Within DFT (r2SCAN), rhombohedral CsYTe3O8 (space group R-3) is found to have a mean atomic volume of 17.4 A^3/atom. When CsYTe3O8 (R-3) is measured, the volume is 17.48 Å³/atom (298 K, diffraction).